Computed values

Crystal  Symmetry  Method  Result  measured
LaPtP  P63/mmc, no. 194  DFT-HSE06  magnetic moment 0.0 Bohr magnetons per atom  -
Pd2ZrIn  Fm-3m, no. 225  DFT-PBE  magnetic moment 0.0 Bohr magnetons per atom  -
Ba2LuTaO6  I4/mmm, no. 139  DFT-r2SCAN  mass density 8.17 g/cm3; E_hull (compound itself excluded from the hull) 14 meV atom⁻¹; atomization energy per atom 6.82 eV atom⁻¹  -
Cs2BaEuI6  P31c, no. 159  DFT-PBE  formation energy -1.7 eV atom⁻¹  -
C7H12N2Cl2  Cmcm, no. 63  HSE06+D3  theoretical smallest direct gap 4.80 eV; mass density 1.33 g/cm3  -
BaAlSi  P-6m2, no. 187  DFT-PBE  magnetic moment 0.0 Bohr magnetons per atom  -
CsAu2Sb  R-3m, no. 166  DFT-r2SCAN  atomic volume 44 A^3/atom  -
KCl3  P4/nmm, no. 129  DFT-HSE06  theoretical VBM–CBM gap 3.6 eV  -
NaInS2  R-3m, no. 166  DFT-r2SCAN  formation energy -1.1 eV atom⁻¹  -
GeO2  I-4, no. 82  DFT-PBE  mass density 2.38 g/cm3; E_hull (compound itself excluded from the hull) 60 meV atom⁻¹; atomization energy per atom 4.86 eV atom⁻¹  GeO2 (amorphous, glass): density 3.65 g/cm³; GeO2 (phase not stated): cohesive energy 5.01 eV per atom (heats of formation)
Cu3WO6  P1, no. 1  DFT-r2SCAN  theoretical smallest direct gap 0.65 eV  -
BaPdH3  P63/mmc, no. 194  DFT-r2SCAN  theoretical VBM–CBM gap 0.0 eV  -
ThTi2O6  C2/m, no. 12  DFT-r2SCAN  modulus of rigidity 69 GPa; Young modulus 182 GPa  -
LaAuSn  F-43m, no. 216  HISS  theoretical bandgap energy Eg from HISS 0.34 eV; theoretical HISS minimum direct gap minus fundamental gap 0.71 eV  -
PrP2  P21/c, no. 14  DFT-PBE  atomic volume 22 A^3/atom  -
PtF4  Cmce, no. 64  r²SCAN+rVV10  atomic volume 12 A^3/atom  PtF4 (Fdd2): volume 12.71 Å³/atom (293 K, diffraction)
Li6Co3I14  P-1, no. 2  r²SCAN+rVV10  mass density 4.92 g/cm3; atomization energy per atom 2.72 eV atom⁻¹  -
LaNiP  P63/mmc, no. 194  DFT-r2SCAN  mass density 6.61 g/cm3; E_hull (compound itself excluded from the hull) -62 meV atom⁻¹; atomization energy per atom 5.27 eV atom⁻¹; DOS(EF) 0.37 per eV per atom  -
Mn2GeTe3  Pmn21, no. 31  r²SCAN+rVV10  magnetic moment 0.0 Bohr magnetons per atom  -
La3Ge3Br2  C2/m, no. 12  DFT-PBE  atomic volume 28 A^3/atom  volume 27.17 Å³/atom (diffraction)
Na2LiNbO4  Pc, no. 7  DFT-r2SCAN  magnetic moment 0.0 Bohr magnetons per atom  -
Ba2CaUO6  P21/c, no. 14  DFT-r2SCAN  formation energy -3.4 eV atom⁻¹  Ba2CaUO6 (perovskite type): formation enthalpy -3295.8 kJ/mol (298.15 K, solution calorimetry)
Rb3Cu3P2  R-3m  DFT-r2SCAN  mass density 4.11 g/cm3; E_hull (compound itself excluded from the hull) -49 meV atom⁻¹; atomization energy per atom 2.97 eV atom⁻¹  -
Na2Ge3As2O12  R-3  DFT-r2SCAN  magnetic moment 0.0 Bohr magnetons per atom  -